DFT (LDA) predicts that WTiO$_{4}$ in Cmmm, #65 (remark: doubtful: it includes the strain energy of another functional's geometry) has a formation energy per atom of -2.8 eV/atom. DFT (r2SCAN) gives a P dopant on a Ge site (site 3 of 9) in ordered Sn$_{0.25}$Ge$_{0.75}$ in P3m1, #156 (1 in every 27 substituted) a calculated largest E$_{g}$ near the Fermi energy of 0.296 eV and a calculated occupied-unoccupied gap of 0.000 eV. r²SCAN+rVV10 gives ScGeSbTe$_{4}$ in R3m, #160 (remark: doubtful) a D(E) averaged from about 0.4 eV below to about 0.4 eV above E$_{F}$ of 0.102 states/eV per atom. DFT-PBEsol predicts that a neutral missing Cu atom in Cu$_{2}$Al$_{3}$ in P$\bar{1}$, #2 (35 atoms per supercell) has a D(E) averaged from about 0.4 eV below to about 0.4 eV above E$_{F}$ of 0.336 states/eV per atom. DFT-PBE gives the (010) surface plane of CuInSSe in Cc, #9 (film thickness 12.1 Å) a mean NN distance of 2.376 Å, a vertical distance between the film's topmost and bottommost nuclei of 10.47 Å and a minimum atomic pair distance r$_{min}$ of 2.225 Å. DFT-PBEsol predicts that ThCu$_{2}$Si$_{2}$ in P4/nmm, #129 has an average volume per atom of 16 Å³ per atom. hybrid DFT (HSE06) predicts that the (110) surface plane of NbTe$_{4}$ in P4/mcc, #124 (film thickness 18.7 Å) has a calculated bandgap of 0.0 eV. In experiments on bulk NbTe4 (P4/mcc), the band gap is 0 eV (metallic, no gap). HSE06@PBE predicts that the (10$\bar{1}$0) surface plane of wurtzite ZnTe in P6$_{3}$mc, #186 (film thickness 14.8 Å) has a calculated min. direct gap of 2.478 eV. When ZnTe (P63mc) is measured, the band gap is 2.3 eV (nanostructure, micro-photoluminescence of single nanowires at room temperature). DFT (r2SCAN) gives the (100) surface plane of Ti$_{2}$Mo$_{2}$CN in Imm2, #44 (film thickness 8.4 Å) (remark: doubtful: it includes the strain energy of another functional's geometry) a γ$_{surf}$ of 2.1 J m-2. DFT-PBE predicts that a neutral missing Ga atom (next to 4 P) in In$_{2}$Ga$_{2}$P$_{3}$As in R3m, #160 (32 atoms per supercell) has a calculated largest E$_{g}$ near the Fermi energy of 0.257 eV and a calculated occupied-unoccupied gap of 0.000 eV. DFT (LDA) predicts that a Ge dopant on an Al site in AlN in F$\bar{4}$3m, #216 (1 in every 27 substituted) (remark: doubtful) has a net spin magnetization integrated over the cell of 0.066 μB and a maximum local spin moment of 0.000 μB. DFT-PBE gives a P dopant on a S site in niningerite (MgS) (1 in every 27 substituted) a net spin magnetization integrated over the cell of 1 μB and a maximum local spin moment of 0.328 μB. DFT (r2SCAN) predicts that In$_{6}$Al in C2/m, #12 (remark: doubtful: it relaxed to a cell whose proportions differ from the given one's by over 8%) has an average volume per atom of 25 Å³ per atom. DFT-PBE gives ordered Mg$_{0.5}$Zn$_{0.5}$F$_{2}$ in Cmmm, #65 a formation energy per atom of -2.9 eV/atom. DFT-PBEsol predicts that an Ag dopant on a Rb site in ordered Cs$_{0.75}$Rb$_{0.25}$F in Pm$\bar{3}$m, #221 (1 in every 4 substituted) has a substitution energy of 3.9 eV. DFT-PBE gives a Fe dopant on a Ru site in TaRu$_{3}$ in Pm$\bar{3}$m, #221 (1 in every 24 substituted) a substitution energy of 0.2 eV. PBE+D3(BJ) gives an In dopant on a Pt site (next to 2 S and 4 Se) in ordered PtS$_{0.5}$Se$_{1.5}$ in Pm, #6 (doped with 25% indium) a length of lattice vector a of 4.890 Å, a cell parameter along the b axis of 3.786 Å, a c of 6.533 Å, a doped-site bond distance d$_{avg}$, averaged over the 6 nearest neighbours of 2.683 Å and a volumetric strain based on volume per atom of 5.041 %. PET-MAD-S 1.6 (machine-learned potential) predicts that Ga$_{7}$AlSbP$_{2}$As$_{5}$ in Pm, #6 has an average volume per atom of 23 Å³ per atom. DFT-PBE gives In2GaAl3P6 in P31m an average volume per atom of 23 Å³ per atom. WC predicts that the (10$\bar{1}$0) surface plane of W$_{2}$Ta in P$\bar{3}$m1, #164 (film thickness 15.8 Å) (remark: doubtful: it includes the strain energy of another functional's geometry) has a γ$_{surf}$ of 3.7 J m-2. MACE-MPA-0 (machine-learned potential) gives a neutral missing P atom in CuAu-ordered GaP$_{0.5}$As$_{0.5}$ in P$\bar{4}$m2, #115 (32 atoms per supercell, pure elements as reference) a ΔE$_{f}$ of 2.8 eV. DFT-PBEsol gives BiSbSTe2 in Cm a formation energy per atom of -0.2 eV/atom. DFT-PBE gives Cd$_{2}$Zn$_{8}$Te$_{3}$S$_{3}$Se$_{4}$ in Pm, #6 an average electron effective mass of 0.11 m0. RPBE+D3 predicts that a neutral missing Zn atom in 3R-ZnIn$_{2}$S$_{4}$ (28 atoms per supercell, pure elements as reference) (remark: doubtful: it includes the strain energy of another functional's geometry) has a ΔE$_{f}$ of 3.9 eV.